{"formula": "BK2LiO3", "sg": "C2, monoclinic", "xc": "HSE06 with spin-orbit coupling", "difference between the direct and fundamental band gaps (HSE06+SOC) [eV]": 0.02, "HSE06 band gap reduction due to spin-orbit coupling [eV]": 0.00}
{"formula": "GeInTe3", "sg": "R-3, rhombohedral", "case": "temperature: 300", "xc": "r2SCAN+rVV10", "max. principal κL (300 K, BTE, r2SCAN) [W/mK]": 2.27, "four-phonon contribution to the total scattering rate of heat-carrying phonons at 300 K (BTE, r2SCAN) [%]": 6.2, "cutoff MFP giving half of the total lattice thermal conductivity at 300 K by the BTE with the r2SCAN meta-GGA [nm]": 36.3, "BTE-calculated LTC along the a axis at 300 K using r2SCAN [W/mK]": 2.27, "lattice contribution to the thermal conductivity along b at 300 K (Boltzmann transport, r2SCAN meta-GGA) [W/mK]": 2.27, "lattice thermal conductivity along the c axis at 300 K (BTE, r2SCAN) [W/mK]": 0.72, "lab value": "thermal conductivity = 1.083 W/(m K) (polycrystal, 300 K, less the electrons' part, total conductivity less the Wiedemann-Franz electronic part)"}
{"formula": "CrMnSi2", "sg": "P21", "xc": "DFT (r2SCAN)", "crystal density [g cm⁻³]": 5.70, "E_hull (compound itself excluded from the hull) [meV/atom]": 42, "atomisation energy per atom [eV atom⁻¹]": 4.27, "density of states at the Fermi level [per eV per atom]": 0.20}
{"formula": "(001) Ca2O9PbSi3 surface", "sg": "P-1, triclinic", "xc": "DFT (r2SCAN)", "E_surf [J m-2]": 0.24}
{"formula": "CoHf6N4", "sg": "Cmcm, orthorhombic", "xc": "DFT (r2SCAN)", "shear modulus of elasticity [GPa]": 141, "E [GPa]": 349}
{"formula": "Ag2CuS4Sb", "sg": "I-4, tetragonal", "xc": "DFT (r2SCAN)", "crystal density [g cm⁻³]": 4.90, "E_hull (compound itself excluded from the hull) [meV/atom]": 13, "atomisation energy per atom [eV atom⁻¹]": 3.21}
{"formula": "MnO6Ti2", "sg": "C2/m, monoclinic", "xc": "r2SCAN+U", "magnetic moment [μB/atom]": 0.00}
{"formula": "Li7TaO6", "sg": "R3", "xc": "r2SCANh", "static εr": 12.1}